crystal, space group, system, functional, remark, result, measured
trigonal LiZr2N3 (lithium zirconium nitride), P-3m1, -, r2SCAN, -, average volume per atom 11.9 Å3/atom, -
tetragonal La6Sn3O2 (lanthanum tin oxide), I4/mmm, "(101) surface plane, 14.3 Å film", PBEsol, -, E_vac − EF 2.27 eV, -
hexagonal intermetallic BaMgCu2, P63/mmc, "Ag_Cu defect, 1 in 16", HSE06, -, substitution energy -0.28 eV, -
BaGa4O7, Pmn21, "Al substituting for Ga (site 1 of 2), 1 in 16", HSE06, -, calculated max. energy gap near EF 4.717 eV; calculated HOMO-LUMO energy gap ΔEHL 4.717 eV, -
hexagonal Sc6CuTe2 (scandium copper telluride), P-62m, "neutral V_Sc defect (11-fold site), 27-atom cell, from the pure elements", PBEsol, -, formation energy 1.90 eV, -
monoclinic NbTe2, -, -, r2SCAN, -, unit-cell edge length a 15.10 Å; lattice parameter b 3.694 Å; c lattice constant 9.637 Å, "a = 19.39, b = 3.642, c = 9.375 Å (distorted 1T (1T') monoclinic, 300 K, X-ray diffraction, on the paper's own axes)"
half-Heusler ZrNiGe, F-43m, "(110) surface, 6.2 Å film", r2SCAN, -, mean NN distance 2.452 Å; film thickness (nucleus to nucleus) 4.143 Å; separation of the closest pair of atoms 2.429 Å, -
HfZrSnS6, R3, "sheet, 3 layers", HSE12, -, conduction band minimum below the vacuum level 5.64 eV, -
orthorhombic LaO2 (lanthanum oxide), Amm2, "(010) surface plane, 5.6 Å film", PBEsol, -, conduction band minimum below the vacuum level 2.53 eV, -
AgSbHF5, I4mm, -, WC, -, mh* (harmonic average over directions) 1.400 m_e, -
Bi2STeI2, -, "neutral S_Te defect in a sheet, 36-atom cell", AM05, doubtful, conduction band minimum below the vacuum level 4.56 eV, -
orthorhombic Sr4MoAlO8 (strontium molybdenum aluminum oxide), Cmmm, "neutral Mo_i defect, 28-atom cell", HSE06, "doubtful: differences from other cells or methods may come from unequal k-meshes, smearings or other settings", largest local spin magnetic moment μ_spin 2.219 μB, -